Simulation summary

1. Ru6Si (Cmcm): DFT (r2SCAN) average volume per atom 13.2 Å3/atom
2. WIr2Be9 (Pmmn): DFT (r2SCAN) average volume per atom 9.5 Å3/atom
3. NiSb3O6 (P-1): r2SCAN+U+rVV10 average volume per atom 14.7 Å3/atom
4. ScMg2Si2 (P4/mmm): DFT (r2SCAN) average volume per atom 19.0 Å3/atom
5. NaHfS2 (R-3m): r2SCANh average volume per atom 19.3 Å3/atom
6. CuGa2VN4 (Pc): DFT (r2SCAN) average volume per atom 11.2 Å3/atom
7. GeNb2O5 (P-1), spin polarisation off: DFT (r2SCAN) average volume per atom 15.2 Å3/atom
8. InRhVO6 (P21): DFT (r2SCAN) average volume per atom 12.2 Å3/atom
9. Ca7La2Y2O9 (I4/mmm): DFT (r2SCAN) average volume per atom 16.0 Å3/atom
10. Co3AsP (Pnma): r2SCAN+rVV10 average volume per atom 12.9 Å3/atom
11. ScGa5As (P21/c): DFT (r2SCAN) average volume per atom 19.7 Å3/atom
12. L10 VRh: DFT (r2SCAN) average volume per atom 13.4 Å3/atom; vs experiment: volume = 13.58 Å³/atom (diffraction)
13. Fr5BiH2 (Cmmm): r2SCAN+rVV10 average volume per atom 43.7 Å3/atom
14. V2O5 (P21/c): DFT (r2SCAN) average volume per atom 13.4 Å3/atom; vs experiment: V2O5 (Pmmn): volume = 12.65 Å³/atom (diffraction)
15. K2SeI6 (P2_1/c): r2SCAN+rVV10 average volume per atom 38.7 Å3/atom
16. Tl2Ba2GeSe5 (P-1): r2SCAN+rVV10 average volume per atom 30.9 Å3/atom
17. Mg13Cd2Zn3Ni3O21 (Cm): r2SCAN+U average volume per atom 9.7 Å3/atom
18. Mg5CrAs4 (P2_1/c): r2SCAN+rVV10 average volume per atom 20.6 Å3/atom
19. ScInHfS5 (P-1): r2SCAN+rVV10 average volume per atom 23.0 Å3/atom
20. Nb5Fe2Al13 (I4/m): DFT (PBEsol) average volume per atom 15.3 Å3/atom
21. Mn2Zn3Sb4 (Cm): r2SCAN+rVV10 average volume per atom 22.6 Å3/atom
22. VMo2S6 (Cmcm): r2SCAN+rVV10 average volume per atom 17.6 Å3/atom
23. MgCoSb6 (C2/c): r2SCAN+rVV10 average volume per atom 25.3 Å3/atom
24. Mg4TaN4 (P-1): DFT (r2SCAN) average volume per atom 11.7 Å3/atom